Calculations on F6LiMn2 in C2, monoclinic with HSE06 yield a computed least direct gap of 2.69 eV.
Calculations on AlIn2O6V in R3, rhombohedral with HSE06 yield a computed least direct gap of 2.71 eV.
When Mo0.5W0.5S2 (alloy, 2H, P63/mmc) is measured, the smallest direct gap is 1.94 eV (80 K, reflectance spectroscopy). When MoS4W (alloy, P63/mmc) is measured, the band gap is 1.4 eV (photoluminescence at ambient conditions). Calculations on MoS4W in Cmm2, orthorhombic with GW (G0W0 from r2SCAN) yield a computed least direct gap of 2.18 eV, a quasiparticle weight at valence top of 0.75, a quasiparticle weight at conduction bottom of 0.76, a computed band gap with spin-orbit coupling of 1.46 eV and a computed least direct gap with spin-orbit coupling of 2.01 eV.
With HSE06, we obtain for ClErO4W in C2/m, monoclinic (remark: 4f levels left out) a computed least direct gap of 4.84 eV, a computed band gap with spin-orbit coupling of 4.41 eV and a computed least direct gap with spin-orbit coupling of 4.78 eV.
With HSE06, we obtain for C19H14F3OP in P-1 a computed least direct gap of 5.00 eV and a computed band gap with spin-orbit coupling of 4.95 eV.
With r²SCAN, we obtain for F8PRb2 in C2/m, monoclinic a computed least direct gap of 2.40 eV.
Calculations on C6H2ClLi2N9 in P1, triclinic with HSE06 yield a computed least direct gap of 3.85 eV and a computed band gap with spin-orbit coupling of 3.83 eV.
With r²SCAN, we obtain for Ho2Au5F21 in P-1 (remark: 4f levels left out) a computed least direct gap of 2.34 eV, a computed band gap with spin-orbit coupling of 2.20 eV and a computed least direct gap with spin-orbit coupling of 2.20 eV.